According to GW (G₀W₀@r2SCAN), MgO2Sr (space group P3121, trigonal) has a theoretical E_gap of 5.26 eV.
According to vdW-DF3-opt2, MgHfCu2 (space group P4/mmm) has a ΔHf of -0.12 eV atom⁻¹.
At the PET-OMat-S (machine-learned potential) level, CNTa2Ti2 (space group Imm2, orthorhombic) shows a K0 of 176 GPa.
At the DFT-r2SCAN level, strontium zinc oxide (space group Cmcm, orthorhombic) shows a lowest ω_opt(Γ) (< 0 if imaginary) of 24.46 cm-1, a ⟨ε∞⟩ of 3.869 and a direction-averaged n(0) of 1.967.
At the DFT-HSE06 level, VNi (space group P21/m) shows a ΔHf of -0.08 eV atom⁻¹.
At the rVV10 level, 3R-tungsten disulfide (space group R3m, rhombohedral) (uniaxially strained by -2.4% along [1-100], zero transverse strain) shows a lowest ω_opt(Γ) (< 0 if imaginary) of 282.0 cm-1.
At the r2SCAN+D3(BJ) level, BaSr4N2Se2 (space group C2/m) shows a direction-averaged hole mass mh (harmonic mean) of 1.401 m_e.
According to r2SCAN+rVV10, Hf2S3Te3V (space group P3m1, trigonal) (at the lattice parameters of Hf2NbS3Te3) has a net spin moment of 0.14 Bohr magnetons per atom.
At the DFT-HSE06 level, AgRh2Sn (space group Fm-3m, cubic) shows a ΔHf of -0.39 eV atom⁻¹.
At the PET-MAD-S 1.6 (machine-learned potential) level, GeHfPt (space group P63mc, hexagonal) shows an atomic volume of 17.7 Å³/atom.
At the DFT-r2SCAN level, CsF6KZr (space group P312, trigonal) shows a lowest ω_opt(Γ) (< 0 if imaginary) of 14.70 cm-1, a ⟨ε∞⟩ of 1.872, a direction-averaged n(0) of 1.368 and a birefringence (ne − no) of -0.020.
At the vdW-DF2 level, GaOSc2Y (space group P4/mmm, tetragonal) shows a c-axis resistivity–mean free path product of 12.90 10⁻¹⁶ Ω m².
At the DFT-r2SCAN level, Ga2Se2Te (space group I41md) (-2% uniaxial strain along [001]) shows an atomic volume of 28.8 Å³/atom. In the lab, unstrained Ga2Se2Te (I41md) shows a volume of 28.26 Å³/atom (diffraction).
According to DFT-HSE06, Al2BaRh3 (space group P6/mmm, hexagonal) (remark: doubtful: it includes the strain energy of another functional's geometry) has a ΔHf of -0.88 eV atom⁻¹.
According to optB88-vdW, CaAg5Si (space group P4/mmm) (on the lattice of CaPd5Si) has a theoretical E_gap of 0.00 eV.
At the PET-OMat-S (machine-learned potential) level, Fe3Ti2Y (space group P4/mmm, tetragonal) shows a shear modulus (VRH average) of 55.51 GPa, a Young's modulus (Voigt–Reuss–Hill average) of 146.6 GPa, an elastic stiffness c11 of 254.1 GPa, an elastic stiffness c12 of 73.68 GPa, an elastic stiffness c13 of 81.59 GPa and an elastic stiffness c33 of 244.8 GPa.